Computed values

Task: estimate the DFT-PBE result for GaAlO₃ (R3c) ((0001) in-plane biaxial strain of +0.75%).
Answer: theoretical bandgap energy 3.85 eV
Experiment gives GaAlO3 (alloy, R-3c) a band gap of 6.45 eV (film, XPS energy-loss onset).

Q: What does DFT-PBE give for galena (lead monosulfide) (Fm3̄m)?
A: The theoretical bandgap energy is 0.30 eV.
In the lab, PbS (Fm-3m) shows a band gap of 0.42 eV (300 K).

Task: estimate the HSE06@PBE result for CaAl₂HfO₆ (P4/mmm).
Answer: theoretical bandgap energy 4.01 eV

Q: What does rev-vdW-DF2 give for MoVTe₄ (P6̄m2) ((0001) in-plane biaxial strain of +0.75%)?
A: The theoretical bandgap energy is 0.00 eV.

Q: What does DFT (LDA) give for GaBN₂ (R3m) (10 GPa)?
A: The theoretical bandgap energy is 2.79 eV.

Task: estimate the DFT (LDA) result for SnHfSiO₆ (P2) (-1.5% [010] uniaxial strain).
Answer: theoretical bandgap energy 3.48 eV

Task: estimate the SCAN result for TiO2 (P42/nmc).
Answer: theoretical bandgap energy 2.83 eV
Experimentally, TiO2 (TiO2(B)) has a band gap of 3.0 eV (n-type).

Task: estimate the HSE06@PBE result for orthorhombic barium dibromide (Pnma) (8 GPa).
Answer: theoretical bandgap energy 4.97 eV

Q: What does HSE06@PBE give for LaTaN₂F₂ (Cmc2₁) (+2.25% [001]/[010] shear strain)?
A: The theoretical bandgap energy is 3.82 eV.

Q: What does DFT-PBE give for GaAlN₂ (P3m1)?
A: The theoretical bandgap energy is 2.59 eV.

Q: What does DFT-PBE give for Fe₅Ga₃Al₂ (C2/m)?
A: The theoretical bandgap energy is 0.00 eV.

Task: estimate the PBE+D3(BJ) result for Mn2SSe (P4mm).
Answer: theoretical bandgap energy 0.00 eV

Task: estimate the GLLB-SC result for Ga₂B₃N₃As₂ (Cm) (2 GPa).
Answer: theoretical bandgap energy 0.97 eV

Q: What does DFT-PBEsol give for La₅N₄Sb (C2/m) ((010) in-plane biaxial strain of -1.5%)?
A: The theoretical bandgap energy is 0.00 eV.

Q: What does PW91 give for NbV₂MoO₆ (R3) (remark: doubtful)?
A: The theoretical bandgap energy is 0.00 eV.

Q: What does GLLB-SC give for Li5PS4Cl2 (Amm2) (+1% biaxial strain in the (001) plane)?
A: The theoretical bandgap energy is 4.78 eV.

Task: estimate the WC result for AgAlPt₂F₁₂ (P1̄).
Answer: theoretical bandgap energy 1.45 eV

Task: estimate the GFN1-xTB (tight binding) result for 2H-WSSe.
Answer: theoretical bandgap energy 1.52 eV
Experiment gives WSSe (P3m1) an optical gap of 1.89 eV (film, 1 layer, 4 K, reflectance contrast and photoluminescence).

Task: estimate the MS2 result for Tl₃I₂Br (P6̄m2).
Answer: theoretical bandgap energy 2.01 eV

Task: estimate the PBE0 result for Zn₅Se₄Te (I4̄m2).
Answer: theoretical bandgap energy 2.82 eV

Task: estimate the DFT-PBEsol result for AgAu3O2 (R-3m) (+0.75% biaxial strain in the (0001) plane).
Answer: theoretical bandgap energy 0.79 eV

Q: What does HSE06@PBE give for AgInAsCl (I2₁2₁2₁) ((001) in-plane biaxial strain of +1%)?
A: The theoretical bandgap energy is 0.91 eV.

Task: estimate the LAK result for Na₄SiCO₆ (C2).
Answer: theoretical bandgap energy 3.50 eV

Q: What does vdW-DF-cx give for BiS2 (C2/m)?
A: The theoretical bandgap energy is 0.99 eV.
Experimentally, it has an optical gap of 1.1 eV (at an unstated temperature, by UV-Vis-NIR spectroscopy).

Task: estimate the PBE+SOC result for GaZr (P6̄m2).
Answer: theoretical bandgap energy 0.00 eV

Q: What does DFT-PBE give for YSc (P6̄m2) ((0001) in-plane biaxial strain of -2.4%)?
A: The theoretical bandgap energy is 0.00 eV.

Task: estimate the r2SCAN+D4 result for Mg2CdZnO4 (P4mm) (+1.6% uniaxial strain along [110], other dimensions held).
Answer: theoretical bandgap energy 1.25 eV

Task: estimate the DFT-r2SCAN result for InGa₂AlSb₄ (R3m) (-1.5% [0001] uniaxial strain).
Answer: theoretical bandgap energy 0.29 eV

Q: What does DFT-r2SCAN give for Ti₄CoAlN₂ (P6̄m2)?
A: The theoretical bandgap energy is 0.00 eV.

Q: What does DFT-PBEsol give for scandium(III) fluoride (Pm3̄m)?
A: The theoretical bandgap energy is 6.30 eV.

Task: estimate the DFT-PBEsol result for Co₂HfSi₂ (I4/mmm) (biaxially strained by +1.6% in the (001) plane, cell otherwise fixed).
Answer: theoretical bandgap energy 0.00 eV

Q: What does DFT-PBEsol give for MgYGa (P6̄2m)?
A: The theoretical bandgap energy is 0.00 eV.